First-principles data

Within GW (G0W0 from r2SCAN), a (100)-oriented KLi₂SbSe₄ surface (space group I-42m, tetragonal) (film thickness 7.0 Å) is found to have a calculated direct band gap of 4.398 eV. alpha-spodumene (AlLiO₆Si₂) was studied in r2SCAN meta-GGA, where its calculated direct band gap equals 6.556 eV. CdO₃Zn₂ (space group Cc, monoclinic) was studied in HISS, where its calculated direct band gap equals 2.580 eV. Within HISS, a two-dimensional structure of S₄SnZr (space group P2₁/m, monoclinic) (thickness of 2 layers) is found to have a calculated direct band gap of 2.671 eV. Within WC, a (010) surface slab of SiS₂ (silicon(IV) sulfide) (~12 Å thick) is found to have a calculated direct band gap of 2.555 eV. A sheet of Sn2HfSiO6 (space group R3) (2 layers) was studied in DFT-LDA, where its calculated direct band gap equals 3.205 eV. FrLiPo₂Zn (space group I-4m2, tetragonal) was studied in DFT (PBEsol), where its calculated direct band gap equals 0.561 eV. Within r2SCAN meta-GGA, the (010) surface of Ag2SiSe3 (space group P21/c) (6.9 Å film) is found to have a calculated direct band gap of 1.860 eV. Within HSE06 hybrid DFT, a (100)-oriented In₂Se₅ surface (space group I4/m, tetragonal) (film thickness 10.9 Å) is found to have a calculated direct band gap of 2.264 eV. Within r2SCAN+rVV10, a two-dimensional structure of ordered GaTe₀.₃₇₅Se₀.₆₂₅ (space group Cm, monoclinic) (thickness of 2 layers) is found to have a calculated direct band gap of 1.596 eV. A two-dimensional structure of AsSbTe₃ (space group C2/m, monoclinic) (thickness of 2 layers) was studied in HSE06+D3, where its calculated direct band gap equals 0.718 eV. Within DFT-LDA, a (11-20)-oriented H₆NiSr surface (space group R-3m, rhombohedral) (film thickness 11.6 Å) is found to have a calculated direct band gap of 1.736 eV. Within r2SCAN meta-GGA, a (010)-oriented Ag₂GeTe₃ surface (space group Cc, monoclinic) (film thickness 6.7 Å) is found to have a calculated direct band gap of 0.655 eV. Within HISS+SOC, zircon-type LuVO4 (space group I41/amd) is found to have a calculated direct band gap of 5.305 eV. Measurements on LuVO4 (I41/amd) find a band gap of 3.76 eV (optical absorption). Within HSE06 hybrid DFT, a (100)-oriented Al₂GaP₂Sb surface (space group I-4m2, tetragonal) (film thickness 10.0 Å) is found to have a calculated direct band gap of 1.475 eV. a (10-10)-oriented CdMgSe₃Zn surface (space group P6₃mc, hexagonal) (film thickness 3.6 Å) was studied in r2SCAN meta-GGA, where its calculated direct band gap equals 2.612 eV. a (110)-oriented AsRhTi surface (space group F-43m, cubic) (film thickness 10.3 Å) was studied in r2SCAN meta-GGA (remark: doubtful: the gap is so narrow that the bands may be crossed or inverted), where its calculated direct band gap equals 0.112 eV. Within HSE06 hybrid DFT, the (100) surface of RbAuS2 (space group Cmcm) (11.4 Å film) is found to have a calculated direct band gap of 2.031 eV. Rb₂TeCl₆ (rubidium hexachlorotellurate(IV)) (space group I4/m, tetragonal) was studied in WC, where its calculated direct band gap equals 2.923 eV. a (110)-oriented BiLaNi surface (space group F-43m, cubic) (film thickness 11.7 Å) was studied in HSEsol, where its calculated direct band gap equals 0.422 eV. Within r2SCAN+D3(BJ), ordered In₀.₂Ga₀.₄Al₀.₄P (space group I-4m2, tetragonal) is found to have a calculated direct band gap of 1.654 eV. Within DFT-LDA, a (110)-oriented ordered AlP₀.₅Sb₀.₅ surface (space group I-42d, tetragonal) (film thickness 10.3 Å) is found to have a calculated direct band gap of 1.034 eV. The (101) surface plane of CuAlSe₂ (copper aluminum selenide) (space group P4₂/m, tetragonal) (film thickness 16.7 Å) was studied in HSE12, where its calculated direct band gap equals 3.613 eV. When bulk CuAlSe2 (chalcopyrite, I-42d) is measured, the band gap is 2.65 eV (110 K). Within HLE16, the (010) surface of SrCa4O5 (space group C2/m) (6.8 Å film) is found to have a calculated direct band gap of 3.044 eV.